Simulation summary

- Li6PS5Cl [F-43m]: PBEsol formation energy -1.10 eV/atom
- CoNiCu3 [Fmm2], Fmm2 order: r2SCAN near-Fermi-level density of states (DOS, window half-width ≈ 0.4 eV) 0.579 states/eV per atom, electron spin polarization in an energy window around E_F -49.89 %, maximum spin magnetic moment on a single atom 1.969 μB, ΔE vs. I4mm order 0.281 meV per atom
- Cd5OTe4 [I-4m2]: PBEsol bulk modulus B_0 49 GPa
- ordered Hf0.5Ti1.5N [P4mm], uniaxial [001] strain of +2.25%, laterally clamped: r2SCAN near-Fermi-level density of states (DOS, window half-width ≈ 0.2 eV) 0.460 states/eV per atom, E(ε) − E(0) 5.759 meV per atom, uniaxial stress σ (positive in tension) 6.042 GPa
- magnesium orthogermanate [I-42d]: LDA calculated electronic band gap 3.25 eV [measured: Mg2GeO4 (spinel, Fd-3m): optical gap = 5.1 eV (film, spectroscopic ellipsometry)]
- V3GaC [Pm-3m]: r2SCAN formation energy -0.37 eV/atom
- MoNb6Ru [I4/mmm]: r2SCAN near-Fermi-level density of states (DOS, window half-width ≈ 0.2 eV) 0.618 states/eV per atom
- dimolybdenum carbide [Pbcn], (100) plane strained biaxially by +0.5%: r2SCAN longest C bond length in the first coordination shell 2.134 Å, ε_zz (z normal to the (100) plane) -0.466 %
- chalcostibite copper antimony disulfide, uniaxial [010] strain of -3.6%, laterally clamped: HSE06 mean nearest-neighbour (NN) spacing 2.335 Å, shortest Sb–neighbor distance in the first coordination shell 2.430 Å, longest Sb bond length in the first coordination shell 2.542 Å
- AlAu3Ge4Sr2 [P-4m2]: SevenNet-0 (machine-learned potential) volume per atom 22.0 Å³/atom
- Ir6TiV [P-6m2]: rev-vdW-DF2 (remark: doubtful: it includes the strain energy of another functional's geometry) formation energy -0.59 eV/atom
- O5SnZn4 [Immm]: MACE-MPA-0 (machine-learned potential) (remark: without LO-TO splitting) ω_max(Γ) 459 cm-1
- CoHfNbSi2 [C2/m], (010) plane strained biaxially by +1.5%: r2SCAN longest Si bond length in the first coordination shell 2.815 Å, ε_zz (z normal to the (010) plane) -1.482 %
- Al3Mg3Ti2 [Pmmm]: r2SCAN formation energy -0.18 eV/atom
- ordered Na0.25Li0.75O [P-1], P-1 ordering, 44% unlike pairs: HSE06 (remark: doubtful: it includes the strain energy of another functional's geometry) ΔE vs. Cm order -21.01 meV per atom
- CaNO2Ta [Imma]: PBEsol volume per atom 12.8 Å³/atom
- O4UY [P4/mmm], +2.4% biaxial strain parallel to (001), zero out-of-plane strain: PBEsol maximum spin magnetic moment on a single atom 1.088 μB, E(ε) − E(0) 22.12 meV per atom, mean biaxial stress (tension positive) 11.71 GPa
- Al4In2N3Sb3 [Cm], keeping the In2Al4N3As3 lattice: PBEsol near-Fermi-level density of states (DOS, window half-width ≈ 0.4 eV) 0.223 states/eV per atom
- Ag5Pt3 [Cmmm], +6.75% [100]/[010] shear strain: r²SCAN+SOC near-Fermi-level density of states (DOS, window half-width ≈ 0.2 eV) 0.471 states/eV per atom
- C4CoO4Rb [I-4], keeping the CsCoC4O4 lattice: r2SCAN mean nearest-neighbour (NN) spacing 1.408 Å, mean distance d_avg of the 4 nearest atoms from the Rb site 2.986 Å
- Co5PdTi6 [Immm]: r2SCAN density 6.904 g/cm3, mean nearest-neighbour (NN) spacing 2.576 Å, cell length a 4.269 Å, b-axis lattice constant 6.066 Å, cell length c 12.79 Å, mean distance d_avg of the 8 nearest atoms from the Pd site 2.671 Å
- HfS8VZr2 [C222]: PBEsol volume per atom 21.4 Å³/atom
- mercury(II) oxide [P3221], +2% axial strain in the [11-20] direction: HSE06+D3 (remark: doubtful: two programs disagree under rev-vdW-DF2) volume per atom 17.4 Å³/atom [measured: unstrained HgO (Imm2): volume = 16.13 Å³/atom (diffraction)]
- BaCaS4Sr2 [Cmmm], (001) plane strained biaxially by -2%: MS0 (remark: doubtful) m_e* 0.44 m_e